First-principles data

## AgCu₂GaS₄ (space group I-42m, No. 121), Sn_Ga center, site fraction 1/4
DFT-PBEsol results
energy of substitution: 0.42 eV

## Cs₃LaI₆ (space group P4₂/m, No. 84), Se_I center (5-fold site), site fraction 1/24
DFT (LDA) results
net μ_spin per cell: 1 μB
highest spin magnetic moment among all atomic sites: 0.798 μB

## Nb₃SiN (space group Cmcm, No. 63), Bᵢ× center, 30-atom supercell, referenced to the pure elements
DFT-PBEsol results
E_f: 2.04 eV

## Y₂Pd₄ZnSi₃ (space group P-4m2, No. 115), Au_Zn center, site fraction 1/4
DFT (r2SCAN) results
density of states within about 0.4 eV of the Fermi energy: 0.515 states/eV per atom

## V₂MoS₆ (space group C2/m, No. 12)
r²SCAN+D3(BJ) results
average spacing between adjacent layers: 5.964 Å

## Ba4SbBr5 (space group C2/m), (110) surface, 14.2 Å film
hybrid DFT (HSE06) results
ionization potential (IP): 4.15 eV

## Ni₅Al₃ (space group Cmmm, No. 65)
PBEsol+DMFT results
max. long-lived d moment (PM state): 0.064 μB
max. instantaneous d moment: 0.991 μB
mass enhancement factor: 1.293

## Al₄NP₂As (space group Cm, No. 8), Vac_P× center (site 2 of 2), calculated in a cell of 32 atoms
DFT (LDA) results
remark: doubtful: the moment doesn't fit the electron count, so bands are partly filled on this k-mesh
net μ_spin per cell: 0.668 μB
highest spin magnetic moment among all atomic sites: 0.160 μB

## Fe₄Pd₄Ni₅(100) surface (space group I4/m, No. 87), 9.4-Å-thick slab
DFT (r2SCAN) results
E_vac − E_F: 4.50 eV

## A15 Ta₃Au, Ru_Au center, site fraction 1/8
hybrid DFT (HSE06) results
energy of substitution: -1.59 eV

## Ti4RuAlN2 (space group P-6m2)
MS0 results
density of states within about 0.4 eV of the Fermi energy: 0.518 states/eV per atom

## TiTa2Ge3Si3 (space group C2)
PET-OMAD-S (machine-learned potential) results
incompressibility: 156 GPa

## SrCaIr2Si2 (space group P4mm), Co substituting for Ir, 1 in 8
DFT (r2SCAN) results
energy of substitution: 1.16 eV

## CaMgPt₂Al(100) surface (space group I-4m2, No. 119), 8.2-Å-thick slab
hybrid DFT (HSE06) results
remark: doubtful: it includes the strain energy of another functional's geometry
γ_surf: 1.09 J/m²

## Au₈Al₃ (space group R-3c, No. 167), Si_Al center (site 3 of 3), site fraction 1/12
vdW-DF-cx results
remark: doubtful: it includes the strain energy of another functional's geometry
energy of substitution: 1.59 eV

## MoSi2-type OsAl₂(001) surface, 12.4-Å-thick slab
DFT (r2SCAN) results
average nearest-neighbour interatomic distance: 2.596 Å
slab thickness between the outermost nuclei: 10.92 Å
minimum nearest-neighbour distance: 2.584 Å

## RhNiCuGa (space group F-43m, No. 216)
DFT-PBEsol results
density of states within about 0.2 eV of the Fermi energy: 0.355 states/eV per atom
Fermi velocity averaged over the Fermi surface: 4.957 10⁵ m/s
G_VRH: 68.58 GPa
Young's modulus (Voigt–Reuss–Hill average): 185.1 GPa
elastic stiffness c11: 248.7 GPa
elastic stiffness c12: 183.7 GPa

## YCu₄Ga (space group Cmmm, No. 65), Zn_Ga center, site fraction 1/6
r²SCAN+D3(BJ)-ATM results
energy of substitution: 0.50 eV

## TeBiCl (space group Cmc21)
r²SCAN+D3(BJ) results
computed band gap E_g: 1.53 eV
measured: TeBiCl (P63mc): band gap 0.77 eV (an absorption edge that doping may raise slightly, at 5 K, by infrared transmission, on thin flakes)

## V2AlC MAX phase (space group P63/mmc), Sb substituting for Al, 1 in 8
DFT (r2SCAN) results
density of states within about 0.4 eV of the Fermi energy: 0.567 states/eV per atom

## CdCN₂ (space group R-3m, No. 166)
vdW-DF-cx results
computed largest energy gap near the Fermi level: 2.353 eV
computed HOMO-LUMO gap: 2.353 eV

## MgPb₂Sn₂S₅ (space group R3m, No. 160)
r²SCAN+SOC results
remark: doubtful: it includes the strain energy of another functional's geometry
E_f: -0.68 eV/atom

## Ga₂Al₂SbP₃ (space group Pm, No. 6)
DFT (LDA) results
E_f: -0.36 eV/atom

## RuCo₄Ag₃ (space group P1, No. 1)
PET-OMat-S (machine-learned potential) results
average volume per atom: 13.9 Å³ per atom